Formula; Symmetry; Case; Method; Computed bandgap energy [eV]; experiment
alpha-Ta; -; biaxially strained by -0.5% in the (001) plane; r2SCAN; 0.00; unstrained Ta (Im-3m): band gap = 0 eV (a metal, no gap)
CoTe; P6_3/mmc, No. 194; in the unit cell of RhTe; PBE; 0.00; -
CdZnS2; P-4m2, No. 115; -; GW (G0W0 from PBE); 2.39; -
CuAu-ordered GaAlAs2; P-4m2; -3.6% uniaxial strain along [001], other dimensions held; HSE06@PBE; 1.77; -
perovskite KMgF3; -; -; r²SCAN+D3(BJ); 8.40; -
α-BeO; -; -; PBE; 7.64; band gap = 10.6 eV
phase III KNO3; -; -; HSE06@PBE; 5.17; -
MgGeN2; P3m1, No. 156; biaxially strained by +0.8% in the (0001) plane; LDA; 0.16; MgGeN2 (Pna21): band gap = 4.28 eV (film, optical transmittance)